Calculated properties

As measured, RbFeCl4 (Pnma) has a volume of 31.08 Å³/atom (293 K, diffraction). When RbFeCl4 (P21) is calculated with r2SCAN+U+rVV10, the atomic volume is 29 Å^3/atom.
We ran PBE on Eu7O5(OH)4 (R-3m) and found that its net spin moment is 2.4 Bohr magnetons per atom.
We ran r2SCAN on Ti3P (Pnma) and found that its net spin moment is 0.0 Bohr magnetons per atom.
When Ni2Mn5O12 (R-3) is calculated with PBE, the computed smallest direct gap is 0.73 eV.
We ran r2SCAN+U on Cs2KCeI6 (I4/m) and found that its atomic volume is 52 Å^3/atom.
We ran r2SCAN on U2OsC3 (Immm) and found that its E_f is -0.2 eV atom⁻¹.
When LaBiMn2O6 (C2) is calculated with r2SCAN, the atomic volume is 12 Å^3/atom.
When K2NiH6 (Fm-3m) is calculated with PBEsol, harmonic, the PBEsol frequency of the lowest zone-center optical mode (imaginary given as negative) is 120 cm⁻¹, the PBEsol maximum zone-center phonon frequency without the nonanalytic term is 1958 cm⁻¹, the lowest cell-doubling zone-boundary phonon frequency from PBEsol (imaginary frequencies given as negative) is 61 cm⁻¹, the most negative imaginary-mode wavenumber calculated with the PBEsol functional (0 if none) is 0 cm⁻¹, the ω_max (PBEsol phonons) is 1961 cm⁻¹ and the mean vibrational frequency calculated with the PBEsol functional is 740 cm⁻¹.
We ran r2SCAN on Hf5Sn3C (P63/mcm) and found that its theoretical density is 11.96 g/cm^3, its energy relative to competing phases is -2 meV/atom, its energy of cohesion is 6.08 eV atom⁻¹ and its density of states at the Fermi level is 0.56 per eV per atom.
When Yb2Ga3Pb3 (Pmmm) is calculated with r2SCAN, the computed band gap Eg is 0.0 eV.
When Ni2BeH (P-4m2) is calculated with r2SCAN, the theoretical density is 6.83 g/cm^3, the energy relative to competing phases is 23 meV/atom, the energy of cohesion is 4.08 eV atom⁻¹ and the density of states at the Fermi level is 0.32 per eV per atom.
We ran r2SCAN+U on 6H-SrMnO3 and found that its theoretical density is 5.56 g/cm^3 and its energy relative to competing phases is 7 meV/atom.
When BaCa2Lu2O6 (Cmcm) is calculated with r2SCAN, the atomic volume is 15 Å^3/atom.
When Pd5PtBi4 (Pmm2) (no spin) is calculated with r2SCAN, the atomic volume is 20 Å^3/atom.
We ran HSEsol on Cs2AgGaBr6 (P4/mmm) and found that its computed band gap Eg is 0.6 eV.
We ran r2SCAN+U+rVV10 on Cs2MnCl5 (P4/mmm) and found that its largest site-resolved magnetic moment is 3.77 μ_B, its net magnetization is 0.00 T and its min(E_non-FM) − EFM is -47 meV per magnetic atom.